optB88-vdW predicts that a 2D sheet of SSeTi in #186 (2 layers thick) has an average DOS within approximately ±0.2 eV of the Fermi level of 0.195 states/eV per atom.
r2SCAN meta-GGA gives Al3AsIn3P3Sb2(10-10) surface in #157 (18.9 Å slab) an electron affinity of 3.95 eV.
DFT (PBE) gives the (11-20) surface of K4HgP2 in R-3m (14.0 Å film) (remark: doubtful: it includes the strain energy of another functional's geometry) a surface energy of 0.30 J/m^2.
DFT (PBEsol) predicts that the (110) surface of TaNbC2 in P4/mmm (8.9 Å film) has an average DOS within approximately ±0.2 eV of the Fermi level of 0.385 states/eV per atom.
LDA+U gives GdGe2Y in #38 an average DOS within approximately ±0.2 eV of the Fermi level of 0.531 states/eV per atom, an average vF of 4.384 10⁵ m/s, a degree of spin polarisation around EF of -3.19 % and a highest spin moment of any atom of 6.950 μB.
DFT (PBE) gives CdH6Si in #148 a lattice parameter a of 5.076 Å and a unit cell dimension c of 12.45 Å.
GFN1-xTB (tight binding) gives HfN4Si2 in #6 a V/N of 12.9 Å³ per atom.
PET-OMat-S (machine-learned potential) gives ordered In0.2Ga0.6Al0.2P0.2As0.8 in #8 a formation energy per atom of -0.35 eV per atom.
DFT (PBE) gives germanium a V/N of 24.7 Å³ per atom. Measurements on it find a volume of 22.64 Å³/atom (298 K, diffraction).
DFT-LDA predicts that a neutral gallium antisite on the indium site in ordered In0.5Ga0.5N in #115 (32-atom host supercell, chemical potentials taken from the elemental phases) (remark: doubtful: it includes the strain energy of another functional's geometry) has a formation energy of -0.77 eV.
DFT (PBE) gives t-zirconia(100) surface (3.6 Å slab) an electron affinity of 2.62 eV. When ZrO2 (phase not stated) is measured, the electron affinity is 2.07 eV.
r2SCAN meta-GGA gives aluminum tantalate(001) surface in #12 (12.4 Å slab) an electron affinity of 2.84 eV.
DFT (PBE) gives Al2GaPtRu2 in #65 a formation energy per atom of -0.72 eV per atom.
DFT (PBEsol) predicts that Pd3PtRu2Si3 in #38 has a formation energy per atom of -0.54 eV per atom.
DFT (PBE) predicts that a neutral nitrogen interstitial in hexagonal pentatantalum trisilicide in #193 (supercell of 32 atoms) has an average DOS within approximately ±0.4 eV of the Fermi level of 0.480 states/eV per atom.
optB88-vdW predicts that a 2D sheet of 2H-tungsten disulfide in #194 (2 layers thick) has an electron affinity of 4.11 eV. When WS2 (R3m) is measured, the electron affinity is 3.62 eV (film, 1 layer, inverse photoemission with UPS).
r2SCAN meta-GGA predicts that the (100) surface of CaMnO3 in Pnma (8.0 Å film) (remark: not the ground state) has a theoretical E_gap of 0.44 eV. In the lab, bulk CaMnO3 (Pnma) shows a band gap of 1.55 eV (onset of optical conductivity).
r2SCAN meta-GGA predicts that the (111) surface of K2Te in Fm-3m (9.5 Å film) has a surface energy of 0.16 J/m^2.
SevenNet-0 (machine-learned potential) gives Nb2W3 in #12 (remark: without LO-TO splitting) a highest Γ-point phonon frequency of 189 1/cm.
DFT (PBEsol) predicts that a neutral oxygen self-interstitial in beta-NOTa (supercell of 24 atoms) has a theoretical widest DOS gap near the Fermi level EF of 1.584 eV and a theoretical occupied-unoccupied gap of 1.584 eV. Measurements on undoped NOTa (P21/c) find a band gap of 2.25 eV (powder, optical).
BLYP predicts that AlGa3In2P6 in #8 (remark: doubtful: it includes the strain energy of another functional's geometry) has a formation energy per atom of -0.38 eV per atom.
DFT (PBE) predicts that LiNbO3-type zinc metagermanate(11-20) surface (10.2 Å slab) has a nearest-neighbor distance averaged over all atoms of 1.886 Å, a geometric slab thickness excluding atomic radii of 9.640 Å and a minimum interatomic distance of 1.766 Å.
WC predicts that Sr-122(101) surface in #139 (7.5 Å slab) (remark: doubtful) has a work function φ of 3.25 eV.
DFT (PBEsol) gives the (110) surface of CsCl-type LaHg in Pm-3m (8.3 Å film) a work function φ of 2.38 eV.
MACE-MPA-0 (machine-learned potential) predicts that CoCu2(100) surface in #12 (6.1 Å slab) has a surface energy of 1.80 J/m^2.
DFT-LDA predicts that wurtzite zinc sulfide(11-20) surface (9.5 Å slab) (remark: doubtful: it includes the strain energy of another functional's geometry) has a surface energy of 0.60 J/m^2.
WC predicts that CsKSe(110) surface in #216 (8.5 Å slab) has an ionization potential of 3.23 eV.
r2SCAN meta-GGA gives ordered Mg0.5Zn0.5O(100) surface in #65 (11.6 Å slab) a surface energy of 3.19 J/m^2.
HSE06@PBE gives B1 yttrium nitride(001) surface (12.1 Å slab) a theoretical E_gap of 1.36 eV. In the lab, bulk YN (Fm-3m) shows a band gap of 1.5 eV.
r2SCAN meta-GGA gives a neutral barium self-interstitial in BaO6PbZr2 in #38 (30-atom host supercell, chemical potentials taken from the elemental phases) (remark: doubtful: it includes the strain energy of another functional's geometry) a formation energy of 2.48 eV.
DFT (PBE) predicts that titanium nitride in #139 ((001) biaxial strain, ε∥ = +3%) has an average DOS within approximately ±0.4 eV of the Fermi level of 0.458 states/eV per atom.
DFT (PBEsol) gives Sn2Pt2S7Se in Cm a CBM effective mass of 0.51 m₀.